We ran DFT-LDA on MnCoNi₂ (space group Pmmm, orthorhombic) (remark: not the ground state) and found that its average vF is 1.824 10⁵ m/s, its spin polarization near the Fermi level is 6.10 % and its maximum local spin moment is 1.603 μB.
We ran rVV10 on a germanium-for-indium substitution (4-fold site) in Zn₃In₂Te₆ (space group P3m1, trigonal) (1 out of 6) and found that its cell parameter a is 4.381 Å, its unit-cell edge length c is 21.49 Å, its mean dopant–neighbour distance over the 4 closest atoms is 2.868 Å and its atomic volume change ΔΩ/Ω0 is -0.455 %.
When ordered W₀.₇₅Mo₀.₂₅ (space group Cmmm, orthorhombic) is calculated with GGA-PBE, the cell parameter a is 3.174 Å, the lattice parameter b is 4.495 Å and the unit-cell edge length c is 9.002 Å.
When Ga₄ScAl₃O₁₂ (space group P1, triclinic) is calculated with WC, the calculated band-gap energy is 3.05 eV.
We ran GGA-PBEsol on RuVO₄(100) surface (space group Cmmm, orthorhombic) (9.8-Å-thick slab) and found that its density of electronic states g(E) within roughly 0.2 eV on either side of the Fermi level is 0.543 states/eV per atom.
As measured, Y (P63/mmc) has a volume of 33.18 Å³/atom (diffraction). When hcp Y is calculated with MEAM (force field), the V/N is 33.2 Å³ per atom.
When the neutral aluminum vacancy (next to 8 Al and 4 Ta) in TiWTa₄Al₁₈ (space group Cmmm, orthorhombic) (48-atom host supercell) is calculated with GGA-PBEsol, the density of electronic states g(E) within roughly 0.4 eV on either side of the Fermi level is 0.281 states/eV per atom.
When V₂RuFe(110) surface (space group P4/mmm, tetragonal) (6.2-Å-thick slab) is calculated with GGA-PBE (remark: doubtful), the net spin moment is 0.02 μB/atom.
We ran MEAM (force field) on a neutral silicon interstitial in open-framework Si (Si24) (36-atom supercell, referenced to the pure elements) and found that its formation energy E_f is 2.02 eV.
We ran GGA-PBEsol on a silicon-for-aluminum substitution (site 2 of 2) in GaAl₂N₃ (space group P3m1, trigonal) (1 out of 8) and found that its cell parameter a is 3.113 Å, its unit-cell edge length c is 7.624 Å, its mean dopant–neighbour distance over the 4 closest atoms is 1.799 Å and its atomic volume change ΔΩ/Ω0 is -1.024 %.
When D019 MoCo₃(101̄0) surface (13.3-Å-thick slab) is calculated with GGA-PBE, the specific surface energy is 2.80 J/m².
Experiment gives V2C (phase not stated) a formation enthalpy of -147.4 kJ/mol. When V₂C (space group P3̄m1, trigonal) is calculated with GGA-PBE (remark: doubtful: it includes the strain energy of another functional's geometry), the E_form is -0.53 eV atom⁻¹.